Calculated properties

At the HSE03+SOC level, Pd2SrP2 (No. 123) shows a mean atomic volume of 18 A^3/atom. As measured, Pd2SrP2 (I4/mmm) has a volume of 17.48 Å³/atom (diffraction). At the r²SCAN level, Ni2In3 (P-3m1) (-1.6% uniaxial strain along [11-20]) shows a mean atomic volume of 17 A^3/atom. As measured, unstrained Ni2In3 (P-3m1) has a volume of 17.65 Å³/atom (diffraction). At the GGA-PBEsol level, TlPO4 (thallic phosphate) (No. 82) shows a mean atomic volume of 17 A^3/atom. Measurements on TlPO4 (Cmcm) find a volume of 12.73 Å³/atom (diffraction). According to PET-MAD-S 1.6 (machine-learned potential), PbSr3S4 (No. 47) has a mean atomic volume of 27 A^3/atom. According to r²SCAN, Pb4SiGe3 (No. 156) has a mean atomic volume of 31 A^3/atom. According to WC, NiAs-type PtSn (P63/mmc) (+1.6% biaxial strain in the (11-20) plane) has a mean atomic volume of 21 A^3/atom. Measurements on unstrained PtSn (P63/mmc) find a volume of 19.78 Å³/atom (diffraction). At the GFN1-xTB (tight binding) level, Al2PAs (R-3m) (+0.8% biaxial strain in the (0001) plane) shows a mean atomic volume of 17 A^3/atom. According to r²SCAN, AlCuRuMo5 (No. 25) has a mean atomic volume of 15 A^3/atom. According to GGA-PBEsol, InAlY2O6 (No. 8) has a mean atomic volume of 13 A^3/atom. According to HSE, FrAlTe2 (P63/mmc) has a mean atomic volume of 34 A^3/atom. At the r²SCAN level, monoclinic fergusonite lutetium orthoniobate (+2% biaxial strain in the (001) plane) shows a mean atomic volume of 12 A^3/atom. At the HSE level, CoPt3Fe2 (No. 12) shows a mean atomic volume of 14 A^3/atom. At the PBE0 level, PtCaAs2O8 (No. 12) shows a mean atomic volume of 13 A^3/atom. At the DFT-LDA level, SnGe3 (P-4m2) shows a mean atomic volume of 25 A^3/atom. At the GGA-PBEsol level, BiSnCu (No. 186) (at 1 GPa) shows a mean atomic volume of 24 A^3/atom. According to HSE, Hg4MgS5 (No. 160) has a mean atomic volume of 25 A^3/atom. According to GGA-PBEsol, GaB4P5 (No. 160) has a mean atomic volume of 13 A^3/atom. At the GGA-PBEsol level, BaB2SnO6 (No. 148) shows a mean atomic volume of 13 A^3/atom. At the r²SCAN+D3(BJ) level, Pt2TaS3Te2Se (No. 8) shows a mean atomic volume of 22 A^3/atom. According to r²SCAN, LiHF2 (lithium hydrogen fluoride) (No. 166) has a mean atomic volume of 8 A^3/atom. At the r²SCAN+D3(BJ) level, VYOSe2 (No. 12) (at 5 GPa) shows a mean atomic volume of 17 A^3/atom. At the AM05 level, PtMo3Ti4 (No. 47) shows a mean atomic volume of 15 A^3/atom. According to GGA-PBEsol, SnCd4Se5 (No. 139) (-2% uniaxial strain along [110]) has a mean atomic volume of 23 A^3/atom. At the PET-MAD-S 1.6+D3(BJ) (machine-learned potential) level, Zn5BeSSe5 (No. 6) (at 1 GPa) shows a mean atomic volume of 21 A^3/atom. At the MS1 level, TaMo2Si3 (No. 38) shows a mean atomic volume of 15 A^3/atom. At the GGA-PBEsol level, WV (No. 227) (-0.75% biaxial strain in the (111) plane) shows a mean atomic volume of 14 A^3/atom. At the GGA-PBEsol level, In2Mg (No. 65) shows a mean atomic volume of 24 A^3/atom. At the GGA-PBEsol level, orthorhombic zinc germanium dinitride (No. 33) shows a mean atomic volume of 11 A^3/atom. When it is measured, the volume is 11.40 Å³/atom (diffraction). According to PET-OMat-S (machine-learned potential), ZnAuZr2 (No. 65) has a mean atomic volume of 19 A^3/atom. At the MS-B86bl level, L12 PtPd3 (Pm-3m) shows a mean atomic volume of 15 A^3/atom. According to r²SCAN, Ca4Sr3BaSb4 (No. 38) has a mean atomic volume of 35 A^3/atom. According to DFT-LDA, Sc2HgSe2Te2 (No. 5) has a mean atomic volume of 31 A^3/atom.